With rev-vdW-DF2, we obtain for HfSSe (space group P3m1) (-2.4% biaxial strain in the (0001) plane) (remark: without LO-TO splitting) a highest zone-center phonon of 310 cm⁻¹.

Calculations on alpha-Ti (space group P63/mmc) (+3.6% shear strain between [0001] and [1-100]) with revPBE (remark: doubtful: differences from other cells or methods may come from unequal k-meshes, smearings or other settings; without LO-TO splitting) yield a highest zone-center phonon of 180 cm⁻¹.

Calculations on the Ag-Cu-Ni-Bi compound AgCuNiBi (space group F-43m) with PBEsol (remark: without LO-TO splitting) yield a highest zone-center phonon of 152 cm⁻¹.

With PBE, we obtain for ZrNF (space group F-43m) (remark: without LO-TO splitting) a highest zone-center phonon of 503 cm⁻¹.

With PBE, we obtain for a sheet of ZrSnS4 (remark: without LO-TO splitting) a highest zone-center phonon of 336 cm⁻¹.

With PET-OMAD-S (machine-learned potential), we obtain for hexagonal Na3Sb (space group P63/mmc) (remark: without LO-TO splitting) a highest zone-center phonon of 197 cm⁻¹.

With PET-MAD-S 1.6+D3(BJ) (machine-learned potential), we obtain for tetradymite-type Sb2SeTe2 (space group R-3m) (+1.2% uniaxial deformation along [0001]) (remark: without LO-TO splitting) a highest zone-center phonon of 186 cm⁻¹. In the lab, unstrained Sb2SeTe2 (rhombohedral tetradymite-type, R-3m) shows a highest zone-centre phonon of 168 cm⁻¹ (300 K, polarised micro-Raman).

Calculations on the hafnium silicide HfSi (space group Cmmm) with PBEsol (remark: without LO-TO splitting) yield a highest zone-center phonon of 319 cm⁻¹.

Calculations on Fe2CoNi (space group P4/mmm) with PET-OMat-S (machine-learned potential) (remark: without LO-TO splitting) yield a highest zone-center phonon of 252 cm⁻¹.

With PET-MAD-S 1.6 (machine-learned potential), we obtain for the Zr-Nb-Mo compound ZrNbMo2 (space group P2/m) (remark: without LO-TO splitting) a highest zone-center phonon of 235 cm⁻¹.

Calculations on the yttrium scandium indium nitride YSc2In2N5 (space group R3m) with PET-OMat-S (machine-learned potential) (remark: without LO-TO splitting) yield a highest zone-center phonon of 605 cm⁻¹.

With PBE+D3(BJ), we obtain for Au2FI (space group Amm2) (remark: without LO-TO splitting) a highest zone-center phonon of 258 cm⁻¹.